Compound  Symmetry  System  Functional  Energy of formation [eV per atom]  experimental value
MgHf12N6S12  No. 162  spin-paired calculation  r²SCAN  -1.7  -
Ba2CuO(PO4)  No. 57  -  r²SCAN  -2.6  -
K3Nb4W18Bi4  No. 123  -  r2SCAN+rVV10  0.0  -
Pt4HgSn7H  No. 160  spin-paired calculation  r²SCAN  -0.3  -
CsRbSc6Hf8N16  No. 10  -  r²SCAN  -1.9  -
K8FeSb7S16  C2  -  r2SCAN+rVV10  -0.9  -
L12 VAl3  No. 221  -  r²SCAN  -0.2  VAl3 (I4/mmm): formation enthalpy -0.2881 eV/atom (298 K, calorimetry)
CuScTi2S6  No. 8  -  r²SCAN  -1.5  -
Sr2Mg3AgAs4  No. 156  -  r²SCAN  -1.0  -
Ni2Ir3Zn3  No. 38  -  r²SCAN  -0.1  -
Ir2Pt2Cu  No. 164  -  LDA  0.0  -
Sc2Ru2In  No. 127  -  r²SCAN  -0.4  -
Cu2Sb  No. 129  -  r²SCAN  0.0  formation enthalpy -2.75 kcal/mol
Ba4Nb2O9  No. 150  -  MS2  -3.0  -
Y2Al2C3  No. 166  -  r²SCAN  -0.4  -
rutile TiO2  No. 136  -  r2SCAN+rVV10  -3.4  formation enthalpy -943.9 kJ/mol, or -3.261 eV/atom (298 K, CODATA review of thermochemical data)
W3Mo3Re2Si16  No. 47  -  r²SCAN  -0.4  -
In  No. 47  -  r2SCAN+rVV10  0.0  -
Al8F25  No. 111  -  r²SCAN  -3.8  -
In3Te2Se2  No. 12  -  r2SCAN+rVV10  -0.5  -
Hf4Ta12InSe7  No. 99  -  r2SCAN+rVV10  -0.6  -
Ba2LaReO6  C2/m  -  r²SCAN  -2.8  -
Pt5Cd3  No. 123  -  r²SCAN  -0.3  -
Ti5TaAlSnO  No. 31  -  r²SCAN  -0.9  -
RbHf3TiN5  No. 156  -  r²SCAN  -1.6  -
TlCu6Cd6Al5S18  No. 8  -  r2SCANh  -0.9  -
Cu2BeGeSe4  No. 121  -  r²SCAN  -0.4  -
MgNiIn4Al4F30  No. 2  -  r2SCAN+rVV10  -3.2  -
PbS2  I4/mcm  -  rev-vdW-DF2  -0.4  -
Ni2PtCu2Al5  No. 123  -  r²SCAN  -0.6  -
ZrAs2O5  No. 2  -  r2SCAN+rVV10  -2.2  -
Mg3AsN  No. 73  -  r²SCAN  -0.7  -